formula; space group; case; method; remark; result; measured
SnCdSe2; P6_3mc, no. 186; -; r2SCAN+rVV10; -; lowest ω_opt(Γ) (< 0 if imaginary) 18.79 cm^-1; -
2H-SiC; -; uniaxially strained by +1.6% along [1-100]; PET-OMat-S (machine-learned potential); -; "energy difference ΔE with respect to the unstrained lattice 3.896 meV atom⁻¹; uniaxial tensile stress (negative in compression) 7.351 GPa"; -
ScSb2S4Br; C2/m, no. 12; -; DD-PBE0+SOC; -; computed bandgap 1.89 eV; -
InGa2AlSb4; I-4, no. 82; -; PET-MAD-S 1.6 (machine-learned potential); -; lowest ω_opt(Γ) (< 0 if imaginary) 51.66 cm^-1; -
W2NbCN2; Imm2; on the lattice of Ta2NbCN2; HSE06 hybrid DFT; -; average DOS within approximately ±0.4 eV of the Fermi level 0.258 states/eV per atom; -
Sn5S4Se; I4/mmm, no. 139; -; HSE06 hybrid DFT; doubtful: the gap is so narrow that the bands may be crossed or inverted; computed bandgap 0.04 eV; SnS0.8Se0.2 (alloy, orthorhombic, Pnma): smallest direct gap = 1.2 eV (film, UV-Vis transmission)
MgCdZn2S4; P-42m, no. 111; +2% biaxial strain parallel to (001); PET-OMAD-S (machine-learned potential); without LO-TO splitting; highest optical phonon frequency at Γ 343 cm^-1; -
Tl3VS4; I-43m, no. 217; -; PET-OMat-S (machine-learned potential); -; ΔEf -0.62 eV per atom; -
Al3PSb2; Imm2, no. 44; +4.5% biaxial strain parallel to (001); DFT-LDA; -; computed lowest direct bandgap 0.731 eV; -
RbKBr2F2; Cmcm; +1.5% biaxial strain in the (100) plane; r2SCAN meta-GGA; -; atomic volume 25.9 Å3/atom; -
Pb4CdSTe4; R-3m, no. 166; uniaxially strained by +1% along [1-100]; r2SCAN meta-GGA; -; "energy difference ΔE with respect to the unstrained lattice 0.441 meV atom⁻¹; uniaxial tensile stress (negative in compression) 0.438 GPa"; -
Ba4Bi2O; I4/mmm, no. 139; -; AM05; -; computed bandgap 0.50 eV; -
CuInTe2; I-42d; -1.5% biaxial strain in the (110) plane; PET-OMAD-S (machine-learned potential); -; atomic volume 29.2 Å3/atom; unstrained CuInTe2 (I-42d): volume = 29.33 Å³/atom (diffraction)
BaYNO; P4/mmm; -; SevenNet-0 (machine-learned potential); -; atomic volume 18.6 Å3/atom; -
Fe2O5; C2/m, no. 12; -; PET-OMat-S (machine-learned potential); not the ground state; atomic volume 12.1 Å3/atom; -
Y2NiZnC; P4/mmm, no. 123; -; r2SCAN meta-GGA; -; "average DOS within approximately ±0.2 eV of the Fermi level 0.775 states/eV per atom; direction-averaged Drude plasma frequency 3.998 eV; in-plane Drude plasma frequency 3.800 eV; Drude plasma energy ħω_p along the c axis 4.369 eV; ρ0λ averaged over transport directions 13.13 10⁻¹⁶ Ω m²; ρλ figure of merit for basal-plane transport 15.04 10⁻¹⁶ Ω m²"; -